First-principles data

crystal	space group	system	method	remark	ionization potential [eV]	experiment
InGaN2	Pmn21	(100) surface, 8.4 Å film	DFT (PBEsol)	-	5.51	-
Cd2ZnS2Se	Imm2	(100) surface, 8.1 Å film	PBE+D3(BJ)	-	5.90	-
ordered InP<sub>0.5</sub>Sb<sub>0.5</sub>	No. 156	(11-20) surface, 6.6-Å-thick slab	DFT (PBEsol)	-	5.04	-
MoSeTe	P-3m1	sheet, 2 layers	HSE06@PBE	-	4.27	-
CaBiS<sub>2</sub>F	No. 129	free-standing 2D crystal, 1-layer	DFT-LDA	-	5.20	-
ZrHfO4	I-4m2	(100) surface, 6.0 Å film	HSE06 hybrid DFT	-	7.55	-
CaSnO<sub>3</sub> (calcium tin oxide)	No. 148	(0001) surface, 20.3-Å-thick slab	DFT (PBEsol)	-	4.38	CaSnO3 (Pnma): ionisation energy = 8.207 eV (film, 17 nm, in situ UPS)
1T-hafnium diselenide	-	free-standing 2D crystal, 1-layer	r2SCAN+rVV10	-	5.83	-
B8 magnesium telluride	-	(10-10) surface, 7.2-Å-thick slab	PBE+D4	-	5.58	-
ordered Mg<sub>0.2</sub>Zn<sub>0.8</sub>S	No. 160	(11-20) surface, 3.9-Å-thick slab	r2SCAN meta-GGA	-	6.48	-
ordered Cd<sub>0.2</sub>Zn<sub>0.8</sub>S<sub>0.8</sub>Te<sub>0.2</sub>	No. 160	(11-20) surface, 8.0-Å-thick slab	DFT (PBE)	-	5.56	-
B3 aluminum antimonide	-	(1 1 0) surface, 10.8-Å-thick slab	DFT-LDA	-	5.04	ionisation energy = 5.22 eV (single crystal, (110) face, 2e+17 carriers per cm³, 300 K, p-type, photoemission threshold)
EuMg<sub>2</sub>Bi<sub>2</sub>	No. 164	(0001) surface, 7.6-Å-thick slab	r2SCAN+D4	-	3.01	-
ScTlS<sub>2</sub>	No. 194	(11-20) surface, 9.3-Å-thick slab	DFT-LDA	-	4.56	-
MgI2	-	sheet	HSE06@PBE	-	6.85	-
quartz-type germania	-	(0001) surface, 5.7-Å-thick slab	PBEsol+SOC	-	8.15	-
ordered Si<sub>0.5</sub>Ge<sub>0.25</sub>Sn<sub>0.25</sub>	No. 160	(11-20) surface, hydrogen-terminated film, 10.2 Å thick	r2SCAN meta-GGA	-	4.61	-
gamma-GaSe	R3m	sheet, 1 layer	r2SCAN+D3(BJ)	-	6.06	GaSe (phase not stated): ionisation energy = 5.4 eV
Hg4ZnSe5	R3m	(11-20) surface, 6.4 Å film	LAK	-	5.57	-
ordered Ga<sub>0.5</sub>Al<sub>0.5</sub>N	No. 31	(1 0 0) surface, 6.3-Å-thick slab	DFT (PBE)	-	5.83	-
Rb<sub>2</sub>O (rubidium monoxide)	No. 166	(11-20) surface, 10.7-Å-thick slab	DFT (PBE)	-	2.22	-
CuPt-ordered InP<sub>0.5</sub>As<sub>0.5</sub>	-	(11-20) surface, 4.2-Å-thick slab	DFT (PBE)	-	5.34	-
BiVC<sub>2</sub>	-	free-standing 2D crystal	HSEsol	doubtful	6.34	-
GeZrO<sub>4</sub>	No. 65	(1 0 0) surface, 9.8-Å-thick slab	r2SCAN meta-GGA	-	7.89	-